First-principles data

Crystal & Symmetry & System & Method & Remark & Result & observed \\
\hline
Ag2BaSiS3Se & P1 & - & SCAN & doubtful: it includes the strain energy of another functional's geometry & E_form -1.03 eV atom⁻¹ & - \\
TaTiVO6 & P4_2nm & - & SOGGA & - & E_form -2.77 eV atom⁻¹ & - \\
NiTaGe & Imm2 & - & hybrid DFT (HSE06) & doubtful: it includes the strain energy of another functional's geometry & E − E(Pnma) 83.71 meV atom⁻¹ & - \\
CaOF & C2/m & - & PBEsol+D3(BJ)-ATM & - & lowest zone-center optical phonon frequency (negative if imaginary) 145.5 cm^-1; ⟨ε∞⟩ 2.769; static refractive index n(0) averaged over directions 1.664 & - \\
Na2Hg2GeSn & P-6m2 & - & SevenNet-l3i5 (machine-learned potential) & doubtful: it relaxed to a cell whose proportions differ from the given one's by over 8% & volume 24.3 Å3/atom & - \\
manganese aluminum (MnAl) & Pm-3m & +1.6% biaxial strain in the (001) plane & hybrid DFT (HSE06) & - & magnetic moment 1.85 μB per atom & - \\
SnCo2Ti & P4/mmm & +1% biaxial strain in the (001) plane, other dimensions held & DFT (r2SCAN) & - & magnetic moment 0.51 μB per atom & unstrained SnCo2Ti (full Heusler, Fm-3m): saturation moment per atom = 0.49 μB \\
Ga2Ti3Zr3 & P-6m2 & - & hybrid DFT (HSE06) & - & calculated bandgap 0.00 eV & - \\
InAs & P63/mmc & - & MACE-MPA-0 (machine-learned potential) & - & Hill shear modulus 16.45 GPa; modulus of elasticity (Hill average) 45.12 GPa; elastic stiffness constant C11 76.83 GPa; elastic stiffness constant C12 52.45 GPa; elastic stiffness constant C13 41.27 GPa; elastic stiffness constant C33 101.9 GPa & InAs (F-43m): shear modulus = 28 GPa, Young's modulus = 76 GPa (polycrystal) \\
niobium diphosphide (NbP2) & C2/m & -1% biaxial strain in the (010) plane & DFT (r2SCAN) & - & maximum distance from Nb to its first-shell neighbors 3.313 Å; lattice strain perpendicular to the (010) planes 0.621 % & - \\
Ba2Ni3PtP8 & P-4m2 & - & SevenNet-l3i5 (machine-learned potential) & - & lowest zone-center optical phonon frequency (negative if imaginary) 30.26 cm^-1 & - \\
PbHgAg2S2Te2 & C2 & +2% uniaxial strain along [010] & DFT (r2SCAN) & - & maximum distance from Pb to its first-shell neighbors 2.901 Å; average transverse strain -0.835 % & - \\
InZnPd4Sc2 & R-3m & -0.75% biaxial strain in the (11-20) plane & DFT (r2SCAN) & - & calculated bandgap 0.00 eV & - \\
Mg3Cd2HgTe6 & Cm & +3% uniaxial strain along [100], other dimensions held & hybrid DFT (HSE06) & - & calculated bandgap 1.66 eV & - \\
HfCu2MgTe4 & I-42m & - & DFT-PBEsol & doubtful & ⟨ε∞⟩ 10.11; static refractive index n(0) averaged over directions 3.180 & - \\
SnCs2Br4I2 & I4/mmm & - & hybrid DFT (HSE06) & - & calculated minimum vertical band gap 1.966 eV & SnCs2Br4I2 (alloy, Fm-3m): optical gap = 1.63 eV (film, UV-vis-NIR absorption edge) \\